Calculated properties

At the PET-MAD-S 1.6 (machine-learned potential) level, monoclinic ZnHgTeSe in Cm, #8 shows a lowest optical phonon frequency at Γ (imaginary shown as negative) of 20.81 1/cm.

According to GAM, hexagonal LaScNi4In2 in P-6m2, #187 has a mean atomic volume of 18.5 Å3/atom.

According to DFT-r2SCAN, trigonal ZnAu in P-3m1, #164 (3/3 superlattice) has a mean atomic volume of 16.0 Å3/atom. Experiment gives ZnAu (Pm-3m) a volume of 15.58 Å³/atom (diffraction).

At the DFT-r2SCAN level, NaN3 in I4/mcm shows a conduction-band effective mass of 0.98 m_0.

At the DFT-PBEsol level, HfZr2SiO8 in I-42m (at 5 GPa) shows a mean atomic volume of 10.3 Å3/atom.

According to PET-OMat-S (machine-learned potential), Cu6In2N in Fm-3m has a lowest optical phonon frequency at Γ (imaginary shown as negative) of 50.24 1/cm.

According to HISS, triclinic Cu2InGaSe3S in P1, #1 has a K_0 of 68 GPa.

According to DFT-PBEsol, Sr2CN2F2 in P-3m1 (-1% uniaxial strain along [1-100]) (remark: without LO-TO splitting) has a highest Γ-point phonon frequency of 2102 1/cm.